| compound | symmetry | case | method | result | observed |
|---|---|---|---|---|---|
| B2 CoAl | Pm-3m | +3% biaxial strain in the (111) plane, other dimensions held | HSE06 | wavenumber of the lowest-lying optical phonon at the Brillouin zone centre (negative if imaginary) 290.6 cm-1 | - |
| cesium rubidium gold arsenide (Cs3RbAu2As2) | Pm, #6 | - | PBEsol | wavenumber of the lowest-lying optical phonon at the Brillouin zone centre (negative if imaginary) 34.02 cm-1 | - |
| magnesium europium arsenide (Mg2EuAs2) | P-3m1, #164 | - | PBEsol | wavenumber of the lowest-lying optical phonon at the Brillouin zone centre (negative if imaginary) 104.1 cm-1 | - |
| Ti2NbAu intermetallic | Fm-3m, #225 | - | HSE06 | wavenumber of the lowest-lying optical phonon at the Brillouin zone centre (negative if imaginary) 161.3 cm-1 | - |
| cubic CaZrF6 | Fm-3m | - | r2SCAN | wavenumber of the lowest-lying optical phonon at the Brillouin zone centre (negative if imaginary) 18.71 cm-1 | - |
| Pb4CdS3Se2 | I4mm | +2.25% biaxial strain in the (110) plane, other dimensions held | MACE-MPA-0 (machine-learned potential) | wavenumber of the lowest-lying optical phonon at the Brillouin zone centre (negative if imaginary) -65.47 cm-1 | - |
| weberite-type TaLa3O7 | - | -3% strain along [010], no Poisson relaxation | r2SCAN | wavenumber of the lowest-lying optical phonon at the Brillouin zone centre (negative if imaginary) 58.02 cm-1; relative permittivity εr (electronic contribution, averaged over directions) 4.528; long-wavelength index of refraction (isotropic average) 2.128 | - |
| ZnAlBO4 | I-4 | -1.6% biaxial strain in the (001) plane | r²SCAN+D4 | wavenumber of the lowest-lying optical phonon at the Brillouin zone centre (negative if imaginary) 191.5 cm-1; relative permittivity εr (electronic contribution, averaged over directions) 2.961; long-wavelength index of refraction (isotropic average) 1.721; ne − no 0.002 | - |
| tetragonal barium tungstate | - | pressurized to 1.5 GPa | r2SCAN | wavenumber of the lowest-lying optical phonon at the Brillouin zone centre (negative if imaginary) 61.58 cm-1; relative permittivity εr (electronic contribution, averaged over directions) 3.322; long-wavelength index of refraction (isotropic average) 1.823; ne − no 0.001 | BaWO4 (I41/a) at ambient pressure: refractive index = 1.84 |
| Cd4MgS2Se3 | R3m, #160 | - | r2SCAN | wavenumber of the lowest-lying optical phonon at the Brillouin zone centre (negative if imaginary) 25.46 cm-1; relative permittivity εr (electronic contribution, averaged over directions) 5.655; long-wavelength index of refraction (isotropic average) 2.378 | - |
| ordered Rb2S0.5Se0.5 | P4/mmm, #123 | biaxial ε∥ = +1%, (001) plane | PET-MAD-S 1.6+D3(BJ) (machine-learned potential) | wavenumber of the lowest-lying optical phonon at the Brillouin zone centre (negative if imaginary) 52.49 cm-1 | - |
| silver copper aluminum oxide (AgCuAl2O4) | P-6m2, #187 | biaxial ε∥ = -1.2%, (0001) plane | LDA+U | wavenumber of the lowest-lying optical phonon at the Brillouin zone centre (negative if imaginary) 59.31 cm-1; relative permittivity εr (electronic contribution, averaged over directions) 5.425; long-wavelength index of refraction (isotropic average) 2.329; ne − no -0.165 | - |
| chalcopyrite magnesium silicon arsenide | I-42d, #122 | pressurized to 0.5 GPa | r²SCAN+D3(BJ)-ATM | wavenumber of the lowest-lying optical phonon at the Brillouin zone centre (negative if imaginary) 83.46 cm-1; relative permittivity εr (electronic contribution, averaged over directions) 8.631; long-wavelength index of refraction (isotropic average) 2.938 | - |
| chalcopyrite beryllium silicon nitride | - | pressurized to 5 GPa | r2SCAN | wavenumber of the lowest-lying optical phonon at the Brillouin zone centre (negative if imaginary) 458.4 cm-1; average κL at 300 K 198.7 W/m·K; lattice thermal conductivity perpendicular to the c axis at 300 K 187.1 W/m·K; c-axis lattice thermal conductivity at 300 K 221.8 W/m·K; Tr(κL)/3 at 300 K with zero isotopic mass variance 208.7 W/m·K | - |
| ordered InP0.5Sb0.5 | C2/m, #12 | - | SOGGA11 | wavenumber of the lowest-lying optical phonon at the Brillouin zone centre (negative if imaginary) 90.26 cm-1 | - |
| CsAlSe2 | Ama2 | on the lattice of CsAlTe2 | r2SCAN | wavenumber of the lowest-lying optical phonon at the Brillouin zone centre (negative if imaginary) 11.78 cm-1; relative permittivity εr (electronic contribution, averaged over directions) 3.000; long-wavelength index of refraction (isotropic average) 1.732 | - |
| K2SrMg2S4 | C2/m | - | HSE06 | wavenumber of the lowest-lying optical phonon at the Brillouin zone centre (negative if imaginary) 48.48 cm-1 | - |
| rutile SnO2 | P42/mnm | -4.5% uniaxial strain along [110] | r2SCAN | wavenumber of the lowest-lying optical phonon at the Brillouin zone centre (negative if imaginary) 85.02 cm-1; average κL at 300 K 38.64 W/m·K; lattice thermal conductivity perpendicular to the c axis at 300 K 34.53 W/m·K; c-axis lattice thermal conductivity at 300 K 46.85 W/m·K; Tr(κL)/3 at 300 K with zero isotopic mass variance 40.42 W/m·K | unstrained SnO2 (P42/mnm): thermal conductivity = 30.4 W/(m K) (328 K), thermal conductivity = 98 W/(m K) (along c, 300 K); unstrained SnO2 (rutile, P42/mnm): thermal conductivity = 55 W/(m K) (in the basal plane) |
| Hg4CdSTe4 | Imm2, #44 | - | PET-MAD-S 1.6 (machine-learned potential) | wavenumber of the lowest-lying optical phonon at the Brillouin zone centre (negative if imaginary) 18.64 cm-1 | - |
| SrSiP | P4/nmm, #129 | - | PBEsol | wavenumber of the lowest-lying optical phonon at the Brillouin zone centre (negative if imaginary) -89.09 cm-1 | - |
| Cu3Ag intermetallic | P-6m2, #187 | - | PBEsol | wavenumber of the lowest-lying optical phonon at the Brillouin zone centre (negative if imaginary) 60.41 cm-1; phonon-limited basal-plane resistivity at 300 K 2.896 micro-ohm cm; c-axis electron-phonon resistivity at 300 K 2.866 micro-ohm cm; electron-phonon coupling constant λ 0.189; electron mean free path λ (300 K) 26.97 nm | - |
| ordered Mg0.25Zn0.75O | Amm2, #38 | - | r2SCAN | wavenumber of the lowest-lying optical phonon at the Brillouin zone centre (negative if imaginary) 59.51 cm-1; average κL at 300 K 21.59 W/m·K; Tr(κL)/3 at 300 K with zero isotopic mass variance 22.78 W/m·K | - |
| Ti2CSb | P63/mmc, #194 | - | r2SCAN | wavenumber of the lowest-lying optical phonon at the Brillouin zone centre (negative if imaginary) 80.38 cm-1 | - |
| NbVInC | P-3m1 | - | PET-OMAD-S (machine-learned potential) | wavenumber of the lowest-lying optical phonon at the Brillouin zone centre (negative if imaginary) 66.44 cm-1 | - |